Calculated properties

compound, space group, case, method, remark, result, observed
(001) monoclinic CdGeO3 surface, C2/c, 10.5 Å slab, r2SCAN+D3(BJ), -, ionization energy 6.8 eV, -
rhombohedral Y8AsP3Te4, R-3m, "Lu substitutional on Y (next to 1 As, 2 P and 3 Te), 1 out of 16", r2SCAN, -, substitutional energy 0.4 eV, -
tetragonal SrAu2Ag2, I4/mmm, "Pb substitutional on Ag, 1 out of 10", PBEsol, doubtful, substitutional energy 0.0 eV, -
rhombohedral TaRh3, R-3m, -, PBEsol, -, V/N 14 Å3/atom, TaRh3 (Pm-3m): volume = 14.38 Å³/atom (diffraction)
monoclinic Au3InAl, P21/m, -, HSE06, doubtful: it includes the strain energy of another functional's geometry, formation energy per atom -0.2 eV per atom, -
Cd5HgS4Se2, P3m1, "neutral Cd vacancy (site 4 of 5), 36-atom cell", PBEsol, "doubtful: the moment doesn't fit the electron count, so bands are partly filled on this k-mesh", net spin magnetic moment per cell 1.262 Bohr magnetons; largest on-site spin moment 0.159 Bohr magnetons, -
K2Na2ThO4, C2/m, "(001) surface, 21.3 Å film", r2SCAN+D3(BJ)-ATM, -, conduction band minimum below the vacuum level 0.7 eV, -
monoclinic Pd8Cd7AuBi2, C2, -, HISS, doubtful: it includes the strain energy of another functional's geometry, formation energy referenced to the I4/mmm phases of Pd4Au4Bi and Pd4Cd4Bi -17.99 meV/atom, -
orthorhombic Hf2ZrTiSi8, C222, -, PBEsol, -, density of states N(E) averaged over approximately EF ± 0.4 eV 0.331 states/eV per atom, -
tetragonal FrLiMgTe2, I-4m2, "neutral Mg-site vacancy, vs. pure elements, 25 atoms/cell", r2SCAN, -, defect formation energy 4.3 eV, -
tetragonal TiNi5Si, P4/mmm, -, MS-B86bl, -, density of states N(E) averaged over approximately EF ± 0.4 eV 0.350 states/eV per atom, -
La2Zn3InAl4, P-4m2, "neutral In-on-Zn antisite (4-fold site), 30-atom cell", PBEsol, doubtful, density of states N(E) averaged over approximately EF ± 0.4 eV 0.274 states/eV per atom, -
orthorhombic CdHgZn2Se4, Pmm2, "In substitutional on Hg, 1 out of 4", PBEsol+D3(BJ), doubtful: it includes the strain energy of another functional's geometry, substitutional energy 0.1 eV, -
α-Li2O, -, "Hf substitutional on Li, 1 out of 32", SCAN+rVV10, -, calculated largest energy gap near the Fermi level 3.940 eV; calculated E_LUMO − E_HOMO 0.000 eV, undoped Li2O (Fm-3m): band gap = 8.0 eV
BeTl2GeTe4, I-42m, "(001) surface, 16.4 Å film", HSEsol, doubtful: it includes the strain energy of another functional's geometry, surface energy σ 0.6 J/m2, -
(100) orthorhombic ordered Ga0.5Al0.5As surface, Imm2, 7.4 Å slab, PET-OMAD-S (machine-learned potential), -, surface energy σ 0.4 J/m2, -